Simulation summary

compound	space group	case	experiment	method	remark	result
trigonal Hf2ZrSe4Te2	P3m1	-1% biaxial strain in the (0001) plane	-	rev-vdW-DF2	-	density of states within about 0.2 eV of the Fermi energy 0.228 states/eV per atom; strain energy per atom 2.127 meV/atom; average in-plane stress (σxx + σyy)/2 (tensile > 0) -1.261 GPa
tetragonal InGa3Al2P6	P-4m2	-	-	PBEsol	-	V/N 21.1 Å^3/atom
rhombohedral Rb2EuBe2F8	R-3m	-	-	PBE+U	-	lattice parameter a 5.599 Å; lattice constant c 21.72 Å
triclinic TaVMoO8	P1	P1 order with 80% unlike pairs	-	PBEsol	-	V/N 13.3 Å^3/atom
rhombohedral GeBi2Se2Te2	R-3m	-	-	TPSS	doubtful: it includes the strain energy of another functional's geometry	ΔHf -0.02 eV atom⁻¹
trigonal ZrWGe	P3m1	-	-	PBE	-	bulk elastic modulus 143 GPa
hexagonal Li2AgNbO4	P-6m2	-	-	rSCAN	-	density of states within about 0.2 eV of the Fermi energy 0.183 states/eV per atom
hexagonal WMo6C7	P-6m2	+1.6% biaxial strain in the (11-20) plane, other dimensions held	-	r²SCAN	-	density of states within about 0.4 eV of the Fermi energy 0.204 states/eV per atom; strain energy per atom 14.86 meV/atom; average in-plane stress (σxx + σyy)/2 (tensile > 0) 14.02 GPa
famatinite Cu3SbS4	I-42m	-3% biaxial strain in the (100) plane	unstrained Cu3SbS4 (I-42m): volume = 19.55 Å³/atom (diffraction)	PBEsol	-	V/N 18.7 Å^3/atom
tetragonal La2RuAlO6	P4/mmm	at 2.5 GPa	-	PBE	doubtful	maximum spin magnetic moment on a single atom 0.000 μ_B
NbWTe4	-	nanosheet, +1% biaxial strain in its plane	-	PBE	-	mean nearest-neighbour (NN) spacing 2.761 Å; z_max − z_min of the atomic positions 3.794 Å; minimum distance from Nb to its nearest neighbors 2.801 Å; distance from Nb to its farthest first-shell neighbor 2.838 Å
tetragonal ordered Mg0.2Hg0.8Se	I-4m2	-	-	PBEsol	-	polycrystalline shear modulus in the Voigt-Reuss-Hill approximation 14.17 GPa; modulus of elasticity (Hill average) 38.85 GPa; c11 75.64 GPa; c12 32.31 GPa; c13 44.94 GPa; c33 58.18 GPa
rhombohedral ordered InP0.5Sb0.5	R3m	+1.6% biaxial strain in the (11-20) plane	-	PBEsol	-	ε⊥ (normal to the (11-20) plane) -1.143 %
monoclinic ordered PdGe0.5Si0.5	P2_1/m	+0.75% biaxial strain in the (010) plane	-	SevenNet-l3i5 (machine-learned potential)	-	V/N 16.0 Å^3/atom
wurtzite-derived ZnSiN2	-	-	-	rev-vdW-DF2	-	directionally averaged hole effective mass (harmonic mean) 1.154 mₑ
rhombohedral SrAl2SnO6	R32	-	-	PBEsol	-	electron effective mass 0.24 mₑ